First-principles data

Within GGA-PBE, the rhombohedral Sn2GeSi(11-20) surface (R3m, no. 160) (hydrogen-terminated film, 6.5 Å thick) is found to have a CBM depth below vacuum of 3.6 eV. the trigonal B3As2Sb(11-20) surface (P3m1, no. 156) (5.2 Å thick film) was studied in PW91 (remark: doubtful: it includes the strain energy of another functional's geometry), where its E_surf equals 1.3 J/m^2. An isolated sheet of paraguanajuatite (Bi2Se3) (1 layer thick) was studied in r2SCAN+D4, where its CBM depth below vacuum equals 4.9 eV. Within PET-MAD-S 1.6 (machine-learned potential), a neutral Al-on-In antisite (site 3 of 5) in In5GaAlN7 (R3m) (42-atom cell, from the pure elements) is found to have a ΔE_f of -3.0 eV. Within r2SCAN+D3(BJ), phosphorus incorporated on the tellurium sublattice (P_Te) (site 1 of 2) in trigonal Cd6S3SeTe2 (P3m1, no. 156) (1-in-6 replacement) is found to have a theoretical largest spacing between adjacent energy levels near the Fermi level of 0.261 eV and a theoretical energy of the lowest unoccupied state relative to the highest occupied state of 0.000 eV. An isolated sheet of orthorhombic GaTeCl (Pnnm, no. 58) (3-layer-thick film) was studied in PBE+D3(BJ), where its mean nearest-neighbour distance equals 2.368 angstrom, its distance between the outermost atomic planes equals 19.50 angstrom and its average layer spacing d_avg equals 7.166 angstrom. Within HSE, orthorhombic SnMg2S3 (Immm, no. 71) is found to have a theoretical largest spacing between adjacent energy levels near the Fermi level of 1.638 eV and a theoretical energy of the lowest unoccupied state relative to the highest occupied state of 1.638 eV. Within GGA-PBE, the rock salt PbTe(110) surface (Fm-3m, no. 225) (4.6 Å thick film) is found to have a CBM depth below vacuum of 3.3 eV. When PbTe (Fm-3m) is measured, the electron affinity is 4.6 eV (photoemission).